First-principles data

crystal & symmetry & system & functional & result & measured \\
\hline
Ti$_{2}$SbS & R3m, rhombohedral & neutral antimony-site vacancy, 52-atom cell & DFT-HSE06 & electronic DOS in a window of about ±0.4 eV centered on the Fermi energy 0.497 states/eV per atom & - \\
UAs & Fm-3m & - & rVV10 & electronic DOS in a window of about ±0.4 eV centered on the Fermi energy 2.717 states/eV per atom; spin polarization P close to the Fermi level 76.86 %; highest spin moment of any atom 2.129 μB & ordered moment = 2.25 μB (for U) \\